Calculated properties

1. Al2Cu in Immm, (001) surface, 4.1 Å film: RPBE density of states within about 0.2 eV of the Fermi level 0.373 states/eV per atom
2. monoclinic Al6WZr in C2/m, tin-for-aluminum substitution (next to 8 Al, 2 W and 2 Zr), 8.33% Sn-doped, +1% (001) epitaxial strain ({101} in tetragonal indexing): PBEsol density of states within about 0.4 eV of the Fermi level 0.281 states/eV per atom
3. K2GeF6 in P-3, neutral F vacancy, 27-atom cell: PBEsol net spin moment of the cell 1 μB, largest spin moment on one atom 0.227 μB
4. trigonal Ga2InN3 in P3m1, germanium-for-indium substitution, 1 out of 4: MACE-MPA-0 (machine-learned potential) substitution energy -0.82 eV
5. CdGeP2 chalcopyrite, (110) facet, 6.1 Å thick film: PBE electron affinity 4.80 eV; vs experimental value: CdGeP2 (chalcopyrite, I-42d): electron affinity 3.98 eV
6. BiBr3, 2D form: PBE electron affinity 4.31 eV
7. Li2InAlS4 in I-4, neutral Li vacancy (site 2 of 2), 32-atom cell: PBEsol mean outward shift of the defect site's first shell of neighbours -0.051 Å, largest shift of a host atom 0.055 Å
8. NaSi2N3 in Cm: PBE0 theoretical widest gap near the Fermi level 6.544 eV, theoretical gap between filled and empty levels 6.544 eV
9. triclinic CGeSi10Sn8 in P1: PBE mean distance from C to its 4 nearest neighbours 2.138 Å
10. orthorhombic ordered Al0.5Ga0.5P0.25Sb0.75 in Amm2: LDA (remark: doubtful: the gap is so narrow that the bands may be inverted) hole mass (harmonic mean over directions) 0.114 m_e
11. LuPd3 in Pm-3m, neutral Pd-on-Lu antisite, 32-atom cell, Pd-rich: PBE (remark: doubtful: it includes the strain energy of another functional's geometry) formation energy 0.22 eV
12. monoclinic ordered W0.5Mo0.5Si2 in C2/m, (100) facet, 15.8 Å thick film: r²SCAN work function 4.61 eV
13. hexagonal InGaO3 in P63/mmc, (10-10) surface, 8.6 Å film: PBEsol surface energy 1.01 J/m2
14. trigonal ordered Mg0.5Zn0.5O in P3m1, (11-20) facet, 6.5 Å thick film: PBE0@PBE electron affinity 2.89 eV
15. CdGa2O4 spinel, neutral vacant oxygen site, 28-atom supercell: PBEsol theoretical widest gap near the Fermi level 0.675 eV, theoretical gap between filled and empty levels 0.675 eV; vs experimental value: undoped CdGa2O4 (Fd-3m): band gap 3.5 eV (powder, diffuse reflectance)
16. SnSi3S4Se4, sheet: r²SCAN mean electron effective mass 0.21 m_e
17. Hg3SSeTe in P3m1, (11-20) surface, 4.5 Å film: PBEsol theoretical band gap 1.30 eV
18. t-O2Zr, (101) facet, 14.7 Å thick film: r2SCAN+D3(BJ) surface energy 1.49 J/m2; vs experimental value: O2Zr (tetragonal, P42/nmc): mean surface energy 0.9 J/m² (powder, nanostructure, surface enthalpy, nanocrystalline, area from XRD crystallite size, oxide melt solution calorimetry)
19. MgNiH2 in P4/mmm, neutral Mg vacancy, under +1% of biaxial strain in the (001) plane (on the ordered crystal's own axes), 32-atom cell, from the pure elements: PBEsol (remark: doubtful) formation energy 1.31 eV
20. hexagonal LaPd5 in P6/mmm: rev-vdW-DF2 density of states within about 0.4 eV of the Fermi level 0.706 states/eV per atom
21. monoclinic AuITe in P21/c, (001) facet, 7.1 Å thick film: PET-OMat-S (machine-learned potential) surface energy 0.04 J/m2
22. monoclinic Te3Th in P21/m, 2D form, 1-layer: r2SCAN+D3(BJ) hole mass (harmonic mean over directions) 0.534 m_e
23. Hf4C3N in R-3m, neutral C vacancy (site 1 of 2), 32-atom cell: PBE density of states within about 0.4 eV of the Fermi level 0.201 states/eV per atom
24. tetradymite-type Bi2Se2Te, 2D form, 3L: r2SCAN+D3(BJ) ionization energy 5.65 eV
25. SD-Li2NO2P, germanium-for-phosphorus substitution, 1 out of 6: PBEsol lattice constant a 9.103 Å, lattice constant b 5.429 Å, lattice constant c 4.776 Å, mean distance from the doped site to its 4 nearest neighbours 1.791 Å, change in volume per atom 2.944 %
26. rhombohedral ordered YGa0.5In0.5N2 in R-3m, neutral indium antisite on the gallium site, 32-atom supercell: r²SCAN mean outward shift of the defect site's first shell of neighbours 0.064 Å, largest shift of a host atom 0.064 Å
27. monoclinic Ca5La3Sr6 in Pm: WC density of states within about 0.4 eV of the Fermi level 1.430 states/eV per atom, energy of mixing from Sr3Ca4 and Sr3La4 in the R3m structure 50.01 meV/atom
28. trigonal P2Pd3S8 in P-3m1: PBEsol (remark: doubtful: it includes the strain energy of another functional's geometry) formation energy -0.35 eV/atom
29. tetragonal Na2OSb2Ti2 in I4/mmm, lithium-for-sodium substitution, 1 out of 10: r2SCAN+rVV10 density of states within about 0.4 eV of the Fermi level 0.442 states/eV per atom
30. monoclinic Al2AsGa2N2P in P2: PBE highest zone-centre vibration of the computed cell 524.5 cm⁻¹, energy of mixing from GaAlNAs and GaAlNP in the P2221 structure 5.100 meV/atom
31. monoclinic Ge3SSeTe in Cm, (010) facet, 10.0 Å thick film: PBE theoretical band gap 0.73 eV
32. tetragonal AlIn2P2Sb in I4mm: PBEsol density of states within about 0.4 eV of the Fermi level 0.330 states/eV per atom